Cs2HgSe2 (C2/m) | HSE06 hybrid DFT | mean atomic volume: 46 Å^3/atom [measured: Cs2HgSe2 (Pbam): volume 39.83 Å³/atom (100 K, diffraction)]
RhCo3 (P-6m2), on the lattice of FeCo3 | WC | near-Fermi-level density of states (DOS, window half-width ≈ 0.2 eV): 1.208 states/eV per atom | average Fermi velocity: 2.824 10⁵ m/s | spin polarization around the Fermi energy: -3.56 % | largest single-site spin moment (m_max): 1.623 μB